Calculated properties

compound; space group; case; measured; theory; theoretical bandgap [eV]
Zr2CrZn; P4/mmm; (110) surface, 9.2 Å film; -; HSE06; 0.00
Ti3S; Cmcm; (010) surface, 9.2 Å film; bulk Ti3S (phase not stated): band gap = 0 eV (metallic, no gap); HSE06; 0.00
Cs2NaScH6; -; (110) film, about 9 Å thick; -; HSE06; 3.92
orthorhombic ScIrAl2; Cmcm; -; -; HSE06; 0.00
hexagonal BaGeAs(11-20) surface; P-6m2; 4.6 Å thick; -; HSE06; 0.00
NiCuIn4; -; (101)-cut slab, thickness ≈ 7 Å, indexed as {111} in the underlying cubic cell, Al substituted for the outermost In; -; PBEsol; 0.00
monoclinic MgCd2Te3; Cc; -; -; r2SCAN0; 3.04
Bi3InTe6; Cmc21; -; -; SCAN+rVV10; 0.25
stishovite (silica); -; (100) surface plane, 8.4 Å thick; bulk SiO2 (P42/mnm): optical gap = 8.75 eV (single crystal, 290 K, optical absorption threshold); HSEsol; 6.76
monoclinic In2AlGaS4; C2; -; -; PBEsol; 0.31
Sr2Pd; I4/mcm; (101) surface, 12.7 Å film; -; HSE12s; 0.00
hexagonal HfZrSbAs(11-20) surface; P-6m2; 3.9 Å thick; -; HSE06; 0.00
triclinic Au8ZnAl2(001) surface; P-1; 19.8 Å thick; -; HSE06; 0.00
tetragonal Ag2Zn2Sn(100) surface; P4/mbm; 3.9 Å thick; -; HSE06; 0.00
rhombohedral CsLaTe2(11-20) surface; R-3m; 14.1 Å thick; -; HSEsol; 2.15
tetragonal barium thioaluminate(100) surface; P4/nbm; 15.3 Å thick; bulk BaAl2S4 (cubic, Pa-3): band gap = 4.1 eV; HSE06; 4.56
monoclinic gold(I) iodide; C2/m; ultrathin sheet, 2 monolayers; -; MS0; 1.44
triclinic TaNbSn2S4Se4; P-1; -; -; PBEsol+DMFT; 0.00
PtS2Cl2; C2/m; -; -; HISS; 1.80
trigonal Si5C3(11-20) surface; P3m1; 7.9 Å thick; -; LDA; 0.00
monoclinic NiC2N2S2; C2/m; -; band gap = 2.5 eV (powder, diffuse reflectance); mBJ; 2.67
RuCoNiAl; -; (100)-cut slab, with a thickness of about 7 Å; -; HSE06; 0.00
TaNb2; -; (001) film, about 10 Å thick, with Ni for the outermost Nb; -; LDA; 0.00
NbRhSb; F-43m; (110) surface, 4.3 Å film; -; HSE06; 0.32